DFT results

Within DFT (LDA), a freestanding sheet of trigonal Pt3HfSe4Te4 (#156) (2 layers) (remark: doubtful) is found to have an electron affinity (EA) of 5.59 eV.
Measurements on FeI2 (P-3m1) find a = 4.04, c = 6.75 Å (CdI2 type) and a density of 5.3 g/cm³ (hexagonal, 298 K). FeI2 (P-3m1) was studied in rVV10, where its a equals 4.046 angstrom, its length of lattice vector c equals 6.708 angstrom, its mass per unit volume equals 5.408 g/cm^3, its mean nearest-neighbour distance equals 2.851 angstrom and its mean spacing of neighbouring layers equals 6.708 angstrom.
A P atom occupying a S lattice site in a sheet of InS (indium sulfide) (25% P) was studied in optB86b-vdW (remark: doubtful), where its M_tot per cell equals 0.357 Bohr magnetons and its largest on-site spin moment equals 0.081 Bohr magnetons.
Within LAK, LiBiHfTiO6 (R3) (remark: doubtful: it includes the strain energy of another functional's geometry) is found to have a formation enthalpy of -2.84 eV/atom.
As measured, bulk InGaS3 (P61) has a band gap of 2.73 eV (imaging spectroscopic ellipsometry). Within r2SCAN+D3(BJ), a (010)-oriented surface of monoclinic InGaS3 (indium gallium sulfide) (#8) (7.6 Å film) is found to have a computed bandgap energy of 2.05 eV.
orthorhombic Al3Ga2P3As2 (#44) was studied in DFT-PBE, where its bulk modulus K equals 74 GPa.
An O atom occupying a N lattice site in orthorhombic Mn2Co2N (manganese cobalt nitride) (#65) (1 in 5) was studied in DFT-r2SCAN, where its mean density of states in a window of roughly ±0.4 eV centred on EF equals 0.597 states/eV per atom, its spin polarization ratio near the Fermi energy equals -3.15 %, its M_tot per cell equals 40 Bohr magnetons and its largest on-site spin moment equals 2.676 Bohr magnetons.
Within DFT-PBEsol, the (110) L10 InMg surface (9.1 Å film) is found to have a γ_surf of 0.68 J/m2.
tetragonal MgGaN (magnesium gallium nitride) (#129) was studied in PET-OMat-S (machine-learned potential), where its average volume per atom equals 13.0 Å^3/atom.
Experimentally, bulk SnSe2 (CdI2 type, P-3m1) has a smallest direct gap of 1.97 eV (single crystal, 77 K, allowed direct transitions, optical absorption edge). A freestanding sheet of 1T-SnSe2 (#164) (3 layers) was studied in DFT-HSE06, where its computed lowest direct bandgap equals 1.571 eV.
PtNiCuAl2 (P3m1) was studied in DFT-PBEsol, where its a equals 4.057 angstrom, its length of lattice vector c equals 5.010 angstrom, its mass per unit volume equals 8.633 g/cm^3, its mean nearest-neighbour distance equals 2.443 angstrom and its separation of the closest pair of atoms equals 2.401 angstrom.
Within DFT-PBE, a (0001)-oriented surface of hexagonal Rb3Bi intermetallic (#194) (5.8 Å film) is found to have an electron affinity (EA) of 2.00 eV.
the (11-20) rhombohedral PbSiGe2 surface (#160) (6.3 Å film) was studied in DFT-PBEsol, where its mean nearest-neighbour distance equals 2.525 angstrom, its geometric slab thickness excluding atomic radii equals 5.119 angstrom and its separation of the closest pair of atoms equals 2.431 angstrom.
Within DFT-PBEsol, monoclinic CsAg3S2 (cesium silver sulfide) (#12) is found to have a formation enthalpy of -0.42 eV/atom.
Within mBJ, monoclinic TiHf2Si3C6 (#8) (remark: doubtful) is found to have a hole conductivity effective mass (directional harmonic mean) of 1.313 m_0.
A (010)-oriented surface of monoclinic TaNbO5 (tantalum niobium oxide) (#8) (3.9 Å film) was studied in DFT-r2SCAN (remark: doubtful: it includes the strain energy of another functional's geometry), where its γ_surf equals 0.68 J/m2.